Simulation summary

Compound	Symmetry	Case	Method	Remark	Result	experiment
CSi2	Imm2	-	r2SCAN	-	average volume per atom 12.9 A^3/atom	-
Sn2CGe	R3m	-	PET-OMat-S (machine-learned potential)	without LO-TO splitting	highest Γ-point phonon frequency 498 cm-1	-
NbZr3C2Ge2	Cmm2	-	r2SCAN	-	average volume per atom 20.3 A^3/atom	-
CuBi2TiO6	P4mm	-	PBE+D3(BJ)	-	mass per unit volume 7.831 g/cc; avg. NN distance rNN 1.985 Å; cell length a 5.301 Å; c 4.719 Å; average nearest-neighbor distance at the 5-coordinate Cu site 2.019 Å	-
BiGe2InTe5	P3m1	-	LAK	doubtful: the gap is so narrow that the bands may be inverted	hole effective mass mh* harmonically averaged over directions 0.381 m0	-
magnesium selenide	F-43m	same cell size and shape as MgS	r2SCAN+D4	-	Voigt–Reuss–Hill shear modulus 10.48 GPa; aggregate Young's modulus Y (VRH) 30.26 GPa; c11 95.64 GPa; c12 87.80 GPa; c44 19.73 GPa	-
Sr4PdO6	R-3c	same cell size and shape as Ca4PdO6	PBE	-	softest optical mode frequency at q = 0 (negative if unstable) 84.00 cm-1; average high-frequency dielectric constant 5.114; n∞ (orientational average) 2.261	-
AlB4N3P2	Cm	-	PBEsol	-	computed band-gap energy 0.00 eV	-
KYGa2Sb2	Pmm2	under 3 GPa pressure	PBE	-	average volume per atom 26.8 A^3/atom	-
stannite-type copper manganese tin sulfide	-	-	PBEsol	-	average volume per atom 19.6 A^3/atom	-
titanium orthosilicate	Cmmm	-	PBEsol	-	transverse elastic wave velocity in the polycrystal 5.916 km s⁻¹; Debye temperature from elastic constants 935.0 K	-
Pb2ZrHfO6	P4/mmm	-	HSE06@PBE	-	computed band-gap energy 3.51 eV	-
NaVO2	C2/m	-	PBE+U	-	maximum site-projected spin moment 1.849 μ_B	ordered moment = 0.98 μB (powder, for V)
MoWRu4Co2	P-6m2	ε_biax = +1% in the (0001) plane	PBE	-	average volume per atom 13.9 A^3/atom	-
InSbS3	C2/m	-	PET-OMAD-S+D3(BJ) (machine-learned potential)	without LO-TO splitting	highest Γ-point phonon frequency 342 cm-1	-
Ba2Hf2P3Br3	P-6m2	-	PBE	-	E_form -1.27 eV/atom	-